Calculated properties

Calculations on Ga4FeLa (space group Pmma, orthorhombic) with DFT-r2SCAN yield a G of 44.6 GPa, a Young's modulus of 112 GPa, a Poisson's ratio of 0.25, a D_calc of 7.13 g cm⁻³, a hydrostatic bulk modulus of 75.4 GPa and a Ranganathan–Ostoja-Starzewski anisotropy index of 0.41.

Calculations on C13H10N4S (space group C2/c, monoclinic) with r2SCAN+rVV10 yield a G of 5.9 GPa, a Young's modulus of 15.3 GPa, a Poisson's ratio of 0.29, a D_calc of 1.45 g cm⁻³, a hydrostatic bulk modulus of 10.9 GPa and a Ranganathan–Ostoja-Starzewski anisotropy index of 1.7.

Calculations on AuLa5Si2 (space group I4/mcm, tetragonal) with DFT-r2SCAN yield a G of 16.1 GPa, a Young's modulus of 43.7 GPa, a Poisson's ratio of 0.36, a D_calc of 6.78 g cm⁻³, a hydrostatic bulk modulus of 48.2 GPa and a Ranganathan–Ostoja-Starzewski anisotropy index of 0.50.

Calculations on InRhTb4 (space group F-43m, cubic) with DFT-r2SCAN yield a G of 32.6 GPa, a Young's modulus of 83.8 GPa, a Poisson's ratio of 0.29, a D_calc of 8.92 g cm⁻³, a hydrostatic bulk modulus of 65.4 GPa and a Ranganathan–Ostoja-Starzewski anisotropy index of 0.00.

Calculations on melilite-type Be2Pr2GeO7 with DFT-r2SCAN yield a G of 81.6 GPa, a Young's modulus of 209 GPa, a Poisson's ratio of 0.28, a D_calc of 5.62 g cm⁻³, a hydrostatic bulk modulus of 156 GPa and a Ranganathan–Ostoja-Starzewski anisotropy index of 0.02.

Calculations on YGeSb (space group Cmcm, orthorhombic) with DFT-r2SCAN yield a G of 47.1 GPa, a Young's modulus of 116 GPa, a Poisson's ratio of 0.24, a D_calc of 6.49 g cm⁻³, a hydrostatic bulk modulus of 72.0 GPa and a Ranganathan–Ostoja-Starzewski anisotropy index of 0.22.

With DFT-r2SCAN, we obtain for Ir2TiZrLa (space group I-4m2, tetragonal) a G of 30.7 GPa, a Young's modulus of 85.7 GPa, a Poisson's ratio of 0.40, a D_calc of 10.2 g cm⁻³, a hydrostatic bulk modulus of 136 GPa and a Ranganathan–Ostoja-Starzewski anisotropy index of 0.43.

Calculations on TiLaSbO6 (space group P-31c, trigonal) with DFT-r2SCAN yield a G of 56.7 GPa, a Young's modulus of 151 GPa, a Poisson's ratio of 0.33, a D_calc of 5.48 g cm⁻³, a hydrostatic bulk modulus of 139 GPa and a Ranganathan–Ostoja-Starzewski anisotropy index of 1.0.

Calculations on Zn4AuPd (space group C2/m, monoclinic) with DFT-r2SCAN yield a G of 26.0 GPa, a Young's modulus of 73.2 GPa, a Poisson's ratio of 0.40, a D_calc of 10.8 g cm⁻³, a hydrostatic bulk modulus of 127 GPa and a Ranganathan–Ostoja-Starzewski anisotropy index of 12.

Calculations on Ir3Rh3W2 (space group Amm2, orthorhombic) with DFT-r2SCAN yield a G of 179 GPa, a Young's modulus of 458 GPa, a Poisson's ratio of 0.28, a D_calc of 18.3 g cm⁻³, a hydrostatic bulk modulus of 348 GPa and a Ranganathan–Ostoja-Starzewski anisotropy index of 0.07.

With r2SCAN+rVV10, we obtain for Sb3AsS6 (space group P2_1/m, monoclinic) a G of 8.2 GPa, a Young's modulus of 22.3 GPa, a Poisson's ratio of 0.36, a D_calc of 4.25 g cm⁻³, a hydrostatic bulk modulus of 22.9 GPa and a Ranganathan–Ostoja-Starzewski anisotropy index of 16.

Calculations on melilite-type Be2LiNa2F7 with DFT-r2SCAN yield a G of 16.7 GPa, a Young's modulus of 44.3 GPa, a Poisson's ratio of 0.33, a D_calc of 2.49 g cm⁻³, a hydrostatic bulk modulus of 42.4 GPa and a Ranganathan–Ostoja-Starzewski anisotropy index of 0.82.

With DFT-r2SCAN, we obtain for Ba2GdB2O6Cl (space group P2_1/m, monoclinic) a G of 30.2 GPa, a Young's modulus of 79.7 GPa, a Poisson's ratio of 0.32, a D_calc of 4.96 g cm⁻³, a hydrostatic bulk modulus of 69.6 GPa and a Ranganathan–Ostoja-Starzewski anisotropy index of 1.9.

Calculations on Rh6SrGeSb3 (space group P-6m2, hexagonal) with DFT-r2SCAN yield a G of 67.8 GPa, a Young's modulus of 178 GPa, a Poisson's ratio of 0.31, a D_calc of 9.76 g cm⁻³, a hydrostatic bulk modulus of 160 GPa and a Ranganathan–Ostoja-Starzewski anisotropy index of 0.08.

With r2SCAN+rVV10, we obtain for CuBaAs (space group P6_3/mmc, hexagonal) a G of 39.1 GPa, a Young's modulus of 96.5 GPa, a Poisson's ratio of 0.23, a D_calc of 6.18 g cm⁻³, a hydrostatic bulk modulus of 59.9 GPa and a Ranganathan–Ostoja-Starzewski anisotropy index of 0.08.

With DFT-r2SCAN, we obtain for Ag2AsS2 (space group Pc) a G of 14.1 GPa, a Young's modulus of 38.3 GPa, a Poisson's ratio of 0.36, a D_calc of 5.48 g cm⁻³, a hydrostatic bulk modulus of 44.9 GPa and a Ranganathan–Ostoja-Starzewski anisotropy index of 0.33. In experiments on it, the density is 5.61 g/cm³ (dervillite).

With r2SCAN+rVV10, we obtain for Ba7Sb4O (space group C2/m, monoclinic) a G of 12.1 GPa, a Young's modulus of 31.4 GPa, a Poisson's ratio of 0.29, a D_calc of 4.83 g cm⁻³, a hydrostatic bulk modulus of 24.7 GPa and a Ranganathan–Ostoja-Starzewski anisotropy index of 0.81.

With DFT-r2SCAN, we obtain for ZnPt12Hf3 (space group P4/mmm, tetragonal) a G of 102 GPa, a Young's modulus of 267 GPa, a Poisson's ratio of 0.32, a D_calc of 19.4 g cm⁻³, a hydrostatic bulk modulus of 244 GPa and a Ranganathan–Ostoja-Starzewski anisotropy index of 0.37.

With r2SCAN+rVV10, we obtain for Cs2SiTe2S (space group C2/m, monoclinic) a G of 5.7 GPa, a Young's modulus of 14.8 GPa, a Poisson's ratio of 0.29, a D_calc of 3.96 g cm⁻³, a hydrostatic bulk modulus of 11.5 GPa and a Ranganathan–Ostoja-Starzewski anisotropy index of 5.9.

With DFT-r2SCAN, we obtain for CaPtSi2 (space group Cmcm) a G of 45.0 GPa, a Young's modulus of 118 GPa, a Poisson's ratio of 0.32, a D_calc of 6.50 g cm⁻³, a hydrostatic bulk modulus of 105 GPa and a Ranganathan–Ostoja-Starzewski anisotropy index of 0.26.

Calculations on Cu2LaSi2 (space group I4/mmm, tetragonal) with DFT-r2SCAN yield a G of 72.6 GPa, a Young's modulus of 179 GPa, a Poisson's ratio of 0.24, a D_calc of 6.28 g cm⁻³, a hydrostatic bulk modulus of 113 GPa and a Ranganathan–Ostoja-Starzewski anisotropy index of 0.30.

Calculations on In2AuCa (space group Cmcm, orthorhombic) with DFT-r2SCAN yield a G of 34.5 GPa, a Young's modulus of 87.7 GPa, a Poisson's ratio of 0.27, a D_calc of 8.20 g cm⁻³, a hydrostatic bulk modulus of 63.3 GPa and a Ranganathan–Ostoja-Starzewski anisotropy index of 0.54.

With DFT-r2SCAN, we obtain for scheelite-type VScO4 a G of 52.3 GPa, a Young's modulus of 143 GPa, a Poisson's ratio of 0.36, a D_calc of 4.25 g cm⁻³, a hydrostatic bulk modulus of 171 GPa and a Ranganathan–Ostoja-Starzewski anisotropy index of 1.7. Measurements on VScO4 (I41/amd) find a density of 3600 kg/m³, or 3.6 g/cm³. Measurements on VScO4 (zircon, I41/amd) find a bulk modulus of 178 GPa (300 K, high-pressure powder XRD).

With DFT-r2SCAN, we obtain for YSi3 (space group I4/mmm, tetragonal) a G of 51.7 GPa, a Young's modulus of 131 GPa, a Poisson's ratio of 0.26, a D_calc of 4.07 g cm⁻³, a hydrostatic bulk modulus of 92.4 GPa and a Ranganathan–Ostoja-Starzewski anisotropy index of 0.06.

With DFT-r2SCAN, we obtain for Y3PrS6 (space group P2_1/m, monoclinic) a G of 35.8 GPa, a Young's modulus of 92.8 GPa, a Poisson's ratio of 0.30, a D_calc of 4.16 g cm⁻³, a hydrostatic bulk modulus of 75.3 GPa and a Ranganathan–Ostoja-Starzewski anisotropy index of 0.25.

With DFT-r2SCAN, we obtain for Ni2Sr3Ge4 (space group C2/m, monoclinic) a G of 38.1 GPa, a Young's modulus of 95.2 GPa, a Poisson's ratio of 0.25, a D_calc of 5.34 g cm⁻³, a hydrostatic bulk modulus of 61.3 GPa and a Ranganathan–Ostoja-Starzewski anisotropy index of 0.28.

With DFT-r2SCAN, we obtain for Ni2Ca2Si (space group Fdd2, orthorhombic) a G of 32.5 GPa, a Young's modulus of 84.8 GPa, a Poisson's ratio of 0.30, a D_calc of 4.03 g cm⁻³, a hydrostatic bulk modulus of 71.4 GPa and a Ranganathan–Ostoja-Starzewski anisotropy index of 0.28.

With DFT-r2SCAN, we obtain for CoMnV6 (space group P4/mmm, tetragonal) a G of 75.2 GPa, a Young's modulus of 195 GPa, a Poisson's ratio of 0.30, a D_calc of 6.97 g cm⁻³, a hydrostatic bulk modulus of 161 GPa and a Ranganathan–Ostoja-Starzewski anisotropy index of 0.72.

Calculations on GaZnCu2Sr (space group Imm2, orthorhombic) with DFT-r2SCAN yield a G of 22.3 GPa, a Young's modulus of 60.2 GPa, a Poisson's ratio of 0.35, a D_calc of 6.19 g cm⁻³, a hydrostatic bulk modulus of 67.1 GPa and a Ranganathan–Ostoja-Starzewski anisotropy index of 1.5.

With DFT-r2SCAN, we obtain for SnSc3O (space group Pm-3m, cubic) a G of 33.0 GPa, a Young's modulus of 89.8 GPa, a Poisson's ratio of 0.36, a D_calc of 5.14 g cm⁻³, a hydrostatic bulk modulus of 108 GPa and a Ranganathan–Ostoja-Starzewski anisotropy index of 0.72.

Calculations on Pd3Au2Zn2 (space group C2/m) with DFT-r2SCAN yield a G of 36.3 GPa, a Young's modulus of 101 GPa, a Poisson's ratio of 0.39, a D_calc of 13.1 g cm⁻³, a hydrostatic bulk modulus of 146 GPa and a Ranganathan–Ostoja-Starzewski anisotropy index of 1.8.

Calculations on GaCuTeSe (space group R3m, rhombohedral) with r2SCAN+rVV10 yield a G of 17.7 GPa, a Young's modulus of 48.4 GPa, a Poisson's ratio of 0.37, a D_calc of 5.73 g cm⁻³, a hydrostatic bulk modulus of 61.1 GPa and a Ranganathan–Ostoja-Starzewski anisotropy index of 2.4.